Simulation summary

| compound | theory | volume [A^3/atom] | experiment |
|---|---|---|---|
| hexagonal FeTe | CHGNet 0.3.0 (machine-learned potential) | 18.4 | volume 17.67 Å³/atom (diffraction) |